First-principles data

Pb4SSe2Te (R3m) by PET-OMAD-S (machine-learned potential) → volume 28.9 Å³/atom
RbYTe2 (R-3m) by DFT (PBEsol) → volume 35.9 Å³/atom
ZnCd$_{2}$Te$_{3}$ (P3m1) by r2SCAN meta-GGA → volume 33.0 Å³/atom
Ca$_{2}$Cu$_{3}$Si (R-3m) by vdW-DF2 → volume 18.7 Å³/atom
Mg$_{2}$Zn$_{4}$S$_{5}$Se (P3m1) by r2SCAN meta-GGA → volume 21.1 Å³/atom
B19 TiPd (Pmma), ε$_{biax}$ = +2.4% in the (100) plane by DFT-LDA → volume 15.0 Å³/atom; vs experiment: unstrained TiPd (Pm-3m): volume 16.08 Å³/atom (diffraction)
GaAl6P4As3 (R3m) by PET-OMat-S (machine-learned potential) → volume 22.0 Å³/atom
ScLaPt$_{2}$Al$_{2}$ (P-3m1) by DFT-LDA → volume 19.2 Å³/atom